rVV10 run on HfZr2S2Se4 (P3m1), -1.5% biaxial strain in the (0001) plane finished: atomic volume = 24.4 Å3/atom
vdW-DF3-opt1 run on magnesium silicide (Mg2Si) (P4/nmm, no. 129) finished: atomic volume = 19.8 Å3/atom [lab value: Mg2Si (Fm-3m): volume 21.34 Å³/atom (diffraction)]
r²SCAN run on macedonite (lead titanate), under biaxial strain of +4.5% in the (110) plane finished: atomic volume = 14.0 Å3/atom [lab value: unstrained PbTiO3 (P4mm): volume 12.66 Å³/atom (90 K, diffraction)]
r²SCAN run on BaSrH3Br (C2/m, no. 12) finished: atomic volume = 19.9 Å3/atom
rVV10 run on Sb2SSeTe (P21/m, no. 11), under biaxial strain of +2% in the (010) plane finished: atomic volume = 30.8 Å3/atom
vdW-DF2 run on InGa2As2Sb (Cm, no. 8) finished: atomic volume = 30.7 Å3/atom
PBEsol run on Ag2Ga2S3Te (C2), +1.5% biaxial strain in the (010) plane finished: atomic volume = 23.1 Å3/atom
HISS+SOC run on Fr4ZnP2 (R-3m, no. 166) finished: atomic volume = 44.7 Å3/atom